Simulation summary

GGA-PBE predicts that tetragonal LiPd$_6$Cd (P4/mmm) has an average DOS within approximately ±0.4 eV of the Fermi level of 0.815 states/eV per atom.
GGA-PBEsol gives rutile CrO2 (P42/mnm) a lattice parameter a of 4.394 Å, a c-axis length of 2.890 Å, a ρ of 4.998 g cm⁻³, an average nearest-neighbor distance of 1.884 Å and a minimum interatomic distance of 1.884 Å. When it is measured, a = 4.41 Å and the density is 4.89 g/cm³ (rutile, X-ray density).
PBE+D3(BJ) predicts that a (11$\bar{2}$0)-oriented surface of trigonal ordered In$_{0.5}$Ga$_{0.5}$N (P3m1) (5.0 Å thin film) (remark: doubtful: it includes the strain energy of another functional's geometry) has a surface energy σ of 1.69 J/m2.
PBE+SOC gives a slab cut parallel to the (100) plane of ordered W$_{0.5}$Mo$_{0.5}$Si$_2$ (~8 Å thick ({001} of the parent tetragonal lattice), outermost Si replaced by Ge) an average DOS within approximately ±0.2 eV of the Fermi level of 0.596 states/eV per atom.
PET-OMat-S (machine-learned potential) gives a (001)-oriented surface of orthorhombic TaW$_2$Si$_6$ (Fmmm) (6.9 Å thin film) a surface energy σ of 1.99 J/m2.
r²SCAN gives monoclinic ordered Ta$_{0.8}$Nb$_{0.2}$C (C2/m) a c-axis length of 13.04 Å, a ρ of 13.04 g cm⁻³, an average nearest-neighbor distance of 2.229 Å and an average distance from Nb to its 6 nearest neighbors of 2.248 Å.
PET-OMat-S (machine-learned potential) gives Na2NiCl4 (Pbam) a bulk modulus K of 28 GPa.
GGA-PBEsol gives the point defect $\mathrm{Ni_{Ir}}$ (site 2 of 2) in tetragonal PaIr$_3$ (P4/mmm) (+2.4% (001) epitaxial strain, dopant fraction 1/24) a ΔE$_{sub}$ of 0.56 eV.
WC predicts that the point defect $\mathrm{B_{Si}}$ in Si (on 1 of 54 sublattice sites) (remark: doubtful: it includes the strain energy of another functional's geometry) has a ΔE$_{sub}$ of 0.76 eV.
GGA-PBEsol predicts that the (100) surface of Ru3Co (Imm2) (4.0 Å film) has a surface energy σ of 3.38 J/m2.
r²SCAN predicts that the point defect $\mathrm{F_{O}}$ (site 3 of 10) in monoclinic YScSiO$_5$ (C2) (on 1 of 20 sublattice sites) has a total spin moment per cell of 1 μB and a maximum local spin moment of 0.271 μB.
vdW-DF gives tetragonal PbGeTi$_2$O$_6$ (I4mm) (remark: doubtful: the cell and its end members may not have kept one structure) an alloy formation enthalpy from the P4mm parent compounds PbTiO$_3$ and GeTiO$_3$ of -18.70 meV atom⁻¹.
GGA-PBEsol predicts that the (0001) surface of trigonal Te (P3121) (9.9 Å film) has a height difference between the highest and lowest nuclei in the film of 7.296 Å.
HSE06@PBE gives β-Li$_3$PO$_4$ a theoretical largest gap near E$_F$ of 8.002 eV and a theoretical energy separation between the highest filled and lowest empty states of 8.002 eV. In the lab, Li3PO4 (γ, Pnma) shows a band gap of 8.0 eV (single crystal).
rVV10 gives a two-dimensional (2D) nanosheet of orthorhombic ordered GeS$_{0.5}$Se$_{0.5}$ (Pmc2$_1$) (number of layers: 2) (remark: doubtful) a valence band maximum below the vacuum level of 4.83 eV. Experiment gives GeS0.5Se0.5 (alloy, Pnma) an ionisation energy of 5.6 eV (XPS).
GGA-PBE predicts that the point defect $\mathrm{Sn_{Si}}^{×}$ (site 7 of 11) in monoclinic SnSi$_{11}$ (Cm) (36-atom supercell, Si-rich conditions) has an E$_{form}$ of -1.11 eV.